WMoSe4 in P-6m2 (under +0.75% of biaxial strain in the (0001) plane) was studied in HSE06@PBE, where its theoretical largest gap near E_F equals 1.230 eV and its theoretical E_LUMO − E_HOMO equals 1.230 eV. Experimentally, Mo0.5W0.5Se2 (monolayer, P63/mmc) has an optical gap of 1.57 eV (monolayer, 300 K, photoluminescence).
Within LDA, the (001) face of rock-salt niobium(IV) carbide (13.4 Å slab) (remark: doubtful: it includes the strain energy of another functional's geometry) is found to have a surface energy per unit area of 1.80 J/m². In experiments on NbC (Fm-3m), the mean surface energy is 2.35 J/m².
The (111) surface of PbF2 in Fm-3m (10.4 Å film) was studied in HSE06, where its E_vac − E_CBM equals 2.13 eV.
Within optB88-vdW, a sheet of InGaSe2 in P63mc (3 layers) (remark: doubtful) is found to have an E_vac − E_CBM of 5.10 eV.